Computed values

Within rVV10, In<sub>2</sub>Pb<sub>2</sub>STe<sub>4</sub> (No. 160) is found to have a formation energy from the elements of -0.32 eV atom⁻¹.

Within HSE06 hybrid DFT, MnHgBeSe<sub>3</sub> (No. 44) (remark: not the ground state) is found to have a calculated energy gap of 1.29 eV.

Within EAM (force field), AlNiCo<sub>2</sub> (No. 123) (remark: doubtful: it relaxed to a cell whose proportions differ from the given one's by over 8%; without LO-TO splitting) is found to have an ω<sub>max</sub>(Γ) of 332 cm-1.

AlInCaTe<sub>4</sub> (No. 125) was studied in PET-MAD-S 1.6 (machine-learned potential), where its shear modulus (VRH average) equals 13.73 GPa, its aggregate Young's modulus Y (VRH) equals 35.17 GPa, its elastic stiffness coefficient c<sub>11</sub> equals 36.62 GPa, its elastic stiffness coefficient c<sub>12</sub> equals 24.70 GPa, its elastic stiffness coefficient c<sub>13</sub> equals 13.50 GPa and its elastic stiffness coefficient c<sub>33</sub> equals 66.24 GPa.

Within r2SCAN meta-GGA, lead metavanadate (No. 21) is found to have a mean atomic volume of 14.8 Å³ per atom.

TaScN<sub>2</sub>O (No. 26) was studied in DFT (PBEsol), where its effective mass of electrons equals 0.71 m_0.

Zn5Cu4 (I4/mmm) (at 16 GPa) was studied in SevenNet-l3i5 (machine-learned potential) (remark: without LO-TO splitting), where its ω<sub>max</sub>(Γ) equals 240 cm-1.

Within LAK, cubic perovskite FeBaO<sub>3</sub> (+1.2% equibiaxial strain in (111)) is found to have a mean atomic volume of 12.9 Å³ per atom. Experimentally, unstrained FeBaO3 (R3m) has a volume of 13.08 Å³/atom (293 K, diffraction).

GaAl<sub>5</sub> (No. 65) was studied in AM05, where its N(E) within ~0.2 eV of E<sub>F</sub> equals 0.412 states/eV per atom.

scheelite-type calcium tungstate (under uniaxial strain of -3% in the [001] direction) was studied in HSE06 hybrid DFT, where its unit-cell edge length a equals 5.302 Å, its cell length c equals 11.06 Å, its mass density equals 6.152 g/cc, its ⟨d<sub>NN</sub>⟩ equals 1.885 Å, its minimum distance from O to its nearest neighbors equals 1.780 Å and its maximum first-shell O–neighbour separation r<sub>max</sub> equals 1.780 Å. Experimentally, unstrained CaWO4 (scheelite, I41/a) has a = 5.24, c = 11.38 Å and a density of 6.1 g/cm³ (specific gravity).

Cr3Si-type SnMo<sub>3</sub> (-3% equibiaxial strain in (001)) was studied in r2SCAN meta-GGA, where its mass density equals 10.64 g/cc, its ⟨d<sub>NN</sub>⟩ equals 2.566 Å, its minimum distance from Mo to its nearest neighbors equals 2.448 Å, its maximum first-shell Mo–neighbour separation r<sub>max</sub> equals 3.141 Å and its lattice strain Δd/d<sub>0</sub> of the (001) planes equals 2.091 %.

ZnBa<sub>2</sub>As<sub>2</sub> (No. 72) was studied in WC, where its formation energy from the elements equals -0.96 eV atom⁻¹.

Al4N3P (P3m1) was studied in HSEsol, where its mean atomic volume equals 12.3 Å³ per atom.

BiInSnSe (No. 156) was studied in optB86b-vdW, where its mean atomic volume equals 33.2 Å³ per atom.

Within MACE-MPA-0 (machine-learned potential), PtNiW<sub>2</sub> (No. 47) is found to have a mean atomic volume of 14.5 Å³ per atom.

Within DFT-LDA, Ru<sub>2</sub>CaGeAs (No. 107) is found to have a N(E) within ~0.4 eV of E<sub>F</sub> of 0.487 states/eV per atom.